Computed values

FeSi-type RhSn
functional: DFT (LDA)
remark: doubtful
near-Fermi-level density of states (DOS, window half-width ≈ 0.2 eV): 0.233 states/eV per atom

Mg₄S₂SeTe [P3m1, no. 156], (112̄0) surface plane, 4.2-Å-thick slab
functional: hybrid DFT (HSE06)
ionization potential (IP): 6.78 eV

LiSbTe2 [P-3m1], (10-10) surface, 7.4 Å film
functional: hybrid DFT (HSE06)
electron affinity χ: 3.88 eV

BrI₂Na₃ [P6̄m2, no. 187], (112̄0) surface plane, 4.3-Å-thick slab
functional: r2SCAN+D4
remark: doubtful: it includes the strain energy of another functional's geometry
surface formation energy: 0.19 J/m^2

V2FePd [P4/mmm]
functional: DFT (PBE)
near-Fermi-level density of states (DOS, window half-width ≈ 0.2 eV): 1.074 states/eV per atom
Fermi-surface average of vF: 2.519 10⁵ m/s

S₂Se₂TiZr [P3m1, no. 156], As_{Se} (next to 3 Zr), biaxial ε∥ = -3% on (0001), 25% As
functional: MS2
calculated gap between the highest occupied and lowest unoccupied levels: 0.000 eV

MgO₂Zn [Cmmm, no. 65]
functional: DFT (LDA)
enthalpy of formation: -2.33 eV/atom

rock-salt GaN [Fm-3m]
functional: DFT (PBEsol)
remark: doubtful
average electronic part of the relative permittivity: 8.127
orientationally averaged refractive index in the long-wavelength limit: 2.851
lab value: GaN (P63mc): electronic permittivity = 5.35; GaN (wurtzite, P63mc): refractive index = 2.5

CoSe [P6₃/mmc, no. 194], (112̄0) surface plane, 8.9-Å-thick slab
functional: DFT (PBEsol)
work function φ: 4.84 eV

SnSiO4 [Cmmm], neutral Si vacancy, 24-atom cell
functional: HSE06+D3(BJ)
calculated maximum bandgap in the neighbourhood of the Fermi energy: 2.871 eV
calculated gap between the highest occupied and lowest unoccupied levels: 0.000 eV
net spin magnetic moment per cell: 3.999 Bohr magnetons
largest atomic spin magnetic moment: 0.551 Bohr magnetons

PbSb₂Te₄, Al_{Pb} in a sheet, substitution level 1/4
functional: DFT (PBEsol)
work function φ: 4.51 eV

Cu₂Si₂Th [P4/nmm, no. 129], (100) surface plane, 8.2-Å-thick slab
functional: DFT (r2SCAN)
surface formation energy: 1.53 J/m^2

AlGa₃Sr [I4̄m2, no. 119]
functional: PET-OMat-S (machine-learned potential)
G_VRH: 17.40 GPa
Hill Young's modulus EH: 46.79 GPa
maximum zone-centre phonon frequency ω_max of the modelled cell: 245.7 1/cm
mixing enthalpy with respect to I4/mmm SrAl₄ and I4/mmm SrGa₄: -13.10 meV/atom
Poisson's ratio (Voigt–Reuss–Hill average): 0.345
longitudinal sound speed in the polycrystalline material: 3.852 km s⁻¹

Co2HfSi2 [I4/mmm], (100) surface, 3.7 Å film
functional: DFT (PBEsol)
near-Fermi-level density of states (DOS, window half-width ≈ 0.2 eV): 0.848 states/eV per atom

AgTi₃ [Pm3̄m, no. 221]
functional: DFT (LDA)
remark: doubtful: it includes the strain energy of another functional's geometry
enthalpy of formation: 0.05 eV/atom

tetragonal gamma-AlLiO₂, N_{O}, 6.25% N doping
functional: PBE+D3
net spin magnetic moment per cell: 1 Bohr magnetons
largest atomic spin magnetic moment: 0.916 Bohr magnetons

HfS₃SeZr [P3m1, no. 156], As_{Se}, substitution level 1/4
functional: PET-MAD-S 1.6+D3(BJ) (machine-learned potential)
energy of substitution: 2.17 eV

Pb₂STe [Cm, no. 8]
functional: DFT (r2SCAN)
mean S–neighbor distance (6 nearest neighbors): 3.048 Å

PtTi₂V [Fm3̄m, no. 225], Ag_{Pt}, substitution level 1/8
functional: DFT (r2SCAN)
remark: doubtful
energy of substitution: 3.13 eV

α-Al2O3 [R-3c], (0001) surface, 4.4 Å film
functional: DFT (r2SCAN)
ionization potential (IP): 5.84 eV

InAlN2 [I-42d]
functional: DFT (PBEsol)
average volume per atom: 12.7 A^3/atom

CaMgGe2Si2 [R3m]
functional: DFT (PBEsol)
remark: without LO-TO splitting
ω_max(Γ): 404 1/cm

GeTe₄Zr [Cmc2₁, no. 36], (110) surface plane, 7.7-Å-thick slab
functional: HSE06@PBE
calculated VBM–CBM gap: 0.95 eV
lab value: bulk GeTe4Zr (Cmc21): band gap = 0.5 eV (photoresponse onset)

B₂Ba₂CaO₆ [C2/m, no. 12], (100) surface plane, 8.4-Å-thick slab
functional: DFT (PBEsol)
average nearest-neighbour interatomic distance: 1.705 Å
height difference between the highest and lowest nuclei in the film: 8.172 Å
smallest interatomic separation: 1.353 Å

WC-type NV, (112̄0) surface plane, 8.1-Å-thick slab
functional: DFT (PBEsol)
work function φ: 4.15 eV
lab value: NV (Fm-3m): work function = 2.75 eV (thermionic emission)

M'-type O₄TaY
functional: DFT (PBEsol)
theoretical density: 7.631 g/cm3
average nearest-neighbour interatomic distance: 1.978 Å
a: 5.105 Å
unit cell dimension b: 5.421 Å
c-axis lattice parameter: 5.287 Å
conventional-cell β: 96.74 degrees
lab value: a = 5.295, b = 5.46, c = 5.108 Å (M' monoclinic, 300 K, P2/a setting, powder XRD, on the paper's own axes); O4TaY (M' monoclinic, P2/c): density = 7.55 g/cm³ (lightly doped phosphor)

Heusler Cu₂InLu [Fm3̄m, no. 225], (110) surface plane, 4.6-Å-thick slab
functional: PBE+D3(BJ)
near-Fermi-level density of states (DOS, window half-width ≈ 0.2 eV): 0.576 states/eV per atom

BiSbTe₃ [P2/m, no. 10], two-dimensional (2D) nanosheet, 1 monolayer
functional: PBEsol+D3
ionization potential (IP): 5.15 eV

PtSe₂Te₂Ti [Pm, no. 6], two-dimensional (2D) nanosheet, 2-layer stack
functional: r2SCAN+rVV10
near-Fermi-level density of states (DOS, window half-width ≈ 0.2 eV): 0.203 states/eV per atom

AlAsFe₆N₂ [I4̄2m, no. 121]
functional: DFT (r2SCAN)
near-Fermi-level density of states (DOS, window half-width ≈ 0.2 eV): 0.619 states/eV per atom
spin polarization near the Fermi level: -48.81 %
largest atomic spin magnetic moment: 2.011 Bohr magnetons

beta-Si3N4 [P63/m], (0001) surface, 5.8 Å film
functional: PBEsol+D3(BJ)
electron affinity χ: 3.88 eV
lab value: Si3N4 (amorphous): electron affinity = 2.1 eV

LaYAl2O6 [R32], Pb substituting for Al, 1 in 8
functional: HSE06@PBE
calculated gap between the highest occupied and lowest unoccupied levels: 1.110 eV
net spin magnetic moment per cell: 0.999 Bohr magnetons
largest atomic spin magnetic moment: 0.241 Bohr magnetons